DFT results

According to r²SCAN, Al2ZnPt5 (Cmmm, No. 65) has a lattice constant a of 7.352 Å, a lattice constant b of 7.986 Å, a lattice constant c of 3.952 Å, a density of 15.67 g/cm³, a mean distance to the nearest neighbour of 2.635 Å and a mean distance from Zn to its 12 nearest neighbours of 2.742 Å.

At the r²SCAN level, Al4Zn3La2Mg (C222, No. 21) shows a lattice constant a of 6.130 Å, a lattice constant b of 6.136 Å and a lattice constant c of 11.06 Å.

At the GGA-PBEsol level, Mg_Mn in Mn2TbSi2 (I4/mmm, No. 139) (1 of 10 replaced) (remark: not the ground state) shows a lattice constant a of 3.868 Å, a lattice constant c of 10.28 Å, a mean distance from the doped site to its 4 nearest neighbours of 2.497 Å and a change in volume per atom of 2.322 %.

At the HSE level, As_Te (next to 3 Ba, 2 Ca and 1 Sr) in CaSrBa2Te4 (P2/m, No. 10) (x_As = 4.17%) shows a lattice constant a of 8.328 Å, a lattice constant b of 4.802 Å, a lattice constant c of 8.275 Å, a mean distance from the doped site to its 6 nearest neighbours of 3.334 Å and a change in volume per atom of -0.473 %.

At the r²SCAN level, VW2GeSi5 (I4mm) shows a lattice constant a of 3.200 Å and a lattice constant c of 23.59 Å.

According to r²SCAN, Ag substituting for Pd (next to 2 Pd, 6 Ru and 4 Ta) in Ta2Ru3Pd3 (Pmmm) (1 in 12) has a lattice constant a of 3.910 Å, a lattice constant b of 4.014 Å, a lattice constant c of 7.559 Å, a mean distance from the doped site to its 12 nearest neighbours of 2.780 Å and a change in volume per atom of 0.411 %.

At the r²SCAN level, InAlP2 (Aem2) shows a lattice constant a of 8.052 Å, a lattice constant b of 8.041 Å and a lattice constant c of 11.34 Å.

At the r²SCAN level, Te_Sc in scheelite-type VScO4 (1 of 10 replaced) shows a lattice constant a of 4.867 Å, a lattice constant c of 10.64 Å, a mean distance from the doped site to its 8 nearest neighbours of 2.259 Å and a change in volume per atom of 0.837 %.

At the GGA-PBEsol level, Be_In in delafossite InCuO2 (R-3m, No. 166) (1 of 7 replaced) shows a lattice constant a of 3.234 Å, a lattice constant c of 17.41 Å, a mean distance from the doped site to its 6 nearest neighbours of 2.174 Å and a change in volume per atom of -3.588 %.

At the r²SCAN level, As_N (next to 2 Ga and 4 Sc) in GaInSc2N4 (Pmmm, No. 47) (1 of 16 replaced) shows a lattice constant a of 3.237 Å, a lattice constant b of 4.529 Å, a lattice constant c of 6.461 Å, a mean distance from the doped site to its 6 nearest neighbours of 2.445 Å and a change in volume per atom of 5.207 %.

According to r²SCAN, V2WSi6 (C222) has a lattice constant a of 4.580 Å, a lattice constant b of 7.906 Å, a lattice constant c of 6.368 Å, a density of 6.542 g/cm³, a mean distance to the nearest neighbour of 2.475 Å and a mean distance from Si to its 10 nearest neighbours of 2.582 Å.

At the r²SCAN level, Co_In in In2Si2O7 (Fd-3m, No. 227) (1 of 8 replaced) shows a lattice constant a of 9.394 Å, a mean distance from the doped site to its 2 nearest neighbours of 1.912 Å and a change in volume per atom of -1.200 %.

According to r²SCAN, Ir_Pt (site 1 of 3) in PtS (P4_2/m, No. 84) (1 of 16 replaced) has a lattice constant a of 6.446 Å, a lattice constant c of 6.628 Å, a mean distance from the doped site to its 4 nearest neighbours of 2.321 Å and a change in volume per atom of 0.057 %.

At the r²SCAN level, NiCo4Fe (P3m1, No. 156) shows a lattice constant a of 2.470 Å, a lattice constant c of 12.33 Å, a density of 8.927 g/cm³, a mean distance to the nearest neighbour of 2.467 Å and a shortest distance between two atoms of 2.464 Å.

At the r²SCAN level, In2PtIrMg4 (P-6m2, No. 187) shows a lattice constant a of 4.629 Å, a lattice constant c of 8.359 Å, a density of 7.644 g/cm³, a mean distance to the nearest neighbour of 2.706 Å and a shortest distance between two atoms of 2.673 Å.

According to r²SCAN, Pb_Ag in Ag2RbPS2Se2 (C2, No. 5) (1 of 8 replaced) has a lattice constant a of 10.75 Å, a lattice constant b of 6.800 Å, a lattice constant c of 7.351 Å, a mean distance from the doped site to its 5 nearest neighbours of 3.030 Å and a change in volume per atom of 3.272 %.

According to GGA-PBEsol, fergusonite NbDyO4 has a lattice constant a of 7.001 Å, a lattice constant b of 10.92 Å, a lattice constant c of 5.058 Å, a density of 7.285 g/cm³, a mean distance to the nearest neighbour of 1.954 Å and a β of the conventional cell of 131.2 °. As measured, NbDyO4 (C2/c) has b = 11 Å (diffraction, on the paper's own axes).

According to r²SCAN, Pt14CoMo (P4/mmm, No. 123) has a lattice constant a of 5.516 Å and a lattice constant c of 7.931 Å.

At the r²SCAN level, C_Ge (site 3 of 3) in SnGe5Te6 (Pm, No. 6) (1 of 10 replaced) shows a lattice constant a of 4.457 Å, a lattice constant b of 12.54 Å, a lattice constant c of 6.132 Å, a mean distance from the doped site to its 6 nearest neighbours of 2.982 Å and a change in volume per atom of -2.333 %.

At the r²SCAN level, P_N (6-fold site) in HfZnN2 (P3m1, No. 156) (1 of 18 replaced) shows a lattice constant a of 3.278 Å, a lattice constant c of 5.318 Å, a mean distance from the doped site to its 6 nearest neighbours of 2.453 Å and a change in volume per atom of 2.697 %.

According to GGA-PBEsol, Ba_Ti in tetragonal TiPbO3 (1 of 8 replaced) has a lattice constant a of 3.811 Å, a lattice constant c of 4.873 Å, a mean distance from the doped site to its 5 nearest neighbours of 2.526 Å and a change in volume per atom of 11.43 %.

According to r²SCAN, Cs4Cl3Br (Pm-3m) has a lattice constant a of 7.094 Å.

At the r²SCAN level, Sr substituting for La (11-fold site) in La5Ni5Cu2 (C2/m) (1 in 15) shows a lattice constant a of 14.44 Å, a lattice constant b of 3.904 Å, a lattice constant c of 11.28 Å, a mean distance from the doped site to its 11 nearest neighbours of 3.154 Å and a change in volume per atom of 0.340 %.

At the GGA-PBEsol level, YCo9Si2 (I41/amd) shows a lattice constant a of 9.521 Å and a lattice constant c of 6.189 Å.